Computed values

crystal	symmetry	system	method	remark	result	experiment
tetragonal AsGa	P4₂/mnm	-	PET-OMat-S+D3(BJ) (machine-learned potential)	-	ΔH_f -0.20 eV atom⁻¹	AsGa (F-43m): formation enthalpy -71 kJ/mol (298 K)
AlB2-type B₂V	P6/mmm	-	rSCAN	-	N(E) within ~0.4 eV of E_F 0.375 states/eV per atom	-
hexagonal FLaS	P6̄m2	Cl replacing F, on 1 of 18 sublattice sites	RS-DDH	-	calculated largest spacing between adjacent energy levels near the Fermi level 2.852 eV; calculated electronic gap between occupied and empty levels 2.852 eV	undoped FLaS (tetragonal, PbFCl type, P4/nmm): optical gap 3.0 eV (diffuse reflectance)
sillimanite (Al₂O₅Si)	-	vanadium replacing Si, on 1 of 4 sublattice sites	HSE06 hybrid DFT	doubtful	calculated largest spacing between adjacent energy levels near the Fermi level 3.047 eV	undoped Al2O5Si (Pnma): band gap 9.1 eV (single crystal, XPS valence edge plus core-level electron energy loss onset)